Computed values

Compound, Space group, System, Theory, Volume [Å³ per atom], measured
Ga2B3NSb4, "R3m, #160", -, PBEsol, 18.8, -
Cd2AuZn3, "R-3m, #166", +1% biaxial strain in the (0001) plane, SevenNet-l3i5 (machine-learned potential), 18.0, -
Ga4AlBAs6, "P3m1, #156", -, GFN1-xTB (tight binding), 21.8, -
tetragonal CsReO4, "I4_1/amd, #141", -, MACE-MPA-0 (machine-learned potential), 24.1, -
Fe5Ga2Ge, I4/mmm, -, SevenNet-0 (machine-learned potential), 12.2, -
NiSc, "Pm-3m, #221", -, HSE06, 15.7, volume = 15.94 Å³/atom (diffraction)
Cu2InGaO4, "P-6m2, #187", -, r²SCAN, 12.3, -
Zr2Ir2Al3Ga, Cm, +3% biaxial strain in the (010) plane, r²SCAN, 17.4, -
B2 TiAu, "Pm-3m, #221", -, SevenNet-l3i5 (machine-learned potential), 17.6, volume = 17.23 Å³/atom (diffraction)
TiPt2S3Se3, "P3m1, #156", -1.6% biaxial strain in the (0001) plane, HSE06+D3, 20.5, -
Sc5SiTe4, "I4/m, #87", -, r²SCAN, 24.7, -
FePd5Sb, "P4/mmm, #123", -, PBEsol, 16.0, -
ScPt5Sb, "P4/mmm, #123", -, r²SCAN+D3(BJ), 17.0, -
ordered Al0.625Ga0.375N, "C222, #21", +0.75% uniaxial strain along [100], PET-MAD-S 1.6 (machine-learned potential), 8.7, -
WPd2NiGe2, P-4m2, -, PBEsol, 14.6, -
IrCo2PdGa4, "R-3m, #166", -, MACE-MPA-0 (machine-learned potential), 13.4, -